Computed values

Crystal & Symmetry & System & Method & Result & measured \\
\hline
NbRh & Pmma & - & SOGGA & average DOS within approximately ±0.4 eV of the Fermi level 0.873 states/eV per atom & - \\
YFeSi & Pnma & - & HSE & average DOS within approximately ±0.4 eV of the Fermi level 0.669 states/eV per atom & - \\
MnNi$_2$As & P4/mmm & - & MS-B86bl & average DOS within approximately ±0.4 eV of the Fermi level 0.536 states/eV per atom; degree of spin polarisation around E$_F$ -11.25 %; maximum local spin moment 3.333 Bohr magnetons & - \\
HfTaW6S12Se4 & Imm2 & at 0.5 GPa & GFN1-xTB (tight binding) & average DOS within approximately ±0.4 eV of the Fermi level 0.272 states/eV per atom & - \\
TaW3S5Se3 & Cm & +2% biaxial strain in the (100) plane & r2SCAN+D3(BJ) & average DOS within approximately ±0.4 eV of the Fermi level 0.225 states/eV per atom; energy difference ΔE with respect to the unstrained lattice 12.21 meV atom⁻¹; mean biaxial stress (tension positive) 5.048 GPa & - \\
HfTiPd4 & Cmmm & - & OFR2 & average DOS within approximately ±0.4 eV of the Fermi level 0.591 states/eV per atom & - \\
La4Zr3ScBi2Sb2 & C2 & - & r²SCAN & average DOS within approximately ±0.4 eV of the Fermi level 1.222 states/eV per atom & - \\
manganese phosphide & Pnma & - & GGA-PBEsol & average DOS within approximately ±0.4 eV of the Fermi level 0.721 states/eV per atom; degree of spin polarisation around E$_F$ -16.30 %; maximum local spin moment 1.314 Bohr magnetons & ordered moment = 1.3 μB (for Mn) \\
Ba$_3$SrTa$_4$Ir$_4$ & I4mm & - & vdW-DF-cx & average DOS within approximately ±0.4 eV of the Fermi level 0.847 states/eV per atom & - \\
Sc$_4$Co$_2$PdZn & R$\bar{3}$m & spin-unpolarized & vdW-DF2 & average DOS within approximately ±0.4 eV of the Fermi level 0.706 states/eV per atom & - \\
Ga$_5$AlN$_2$As$_4$ & Cm & ε = +3% along [001], all other strain components zero & GGA-PBEsol & average DOS within approximately ±0.4 eV of the Fermi level 0.053 states/eV per atom; energy difference ΔE with respect to the unstrained lattice 7.988 meV atom⁻¹; applied uniaxial stress (σ > 0 for tension) 4.841 GPa & - \\
ordered Zn$_3$Ga$_{0.5}$Al$_{0.5}$ & Amm2 & - & GGA-PBEsol & average DOS within approximately ±0.4 eV of the Fermi level 0.287 states/eV per atom; energy relative to the ordered P4/mmm structure -0.547 meV atom⁻¹ & - \\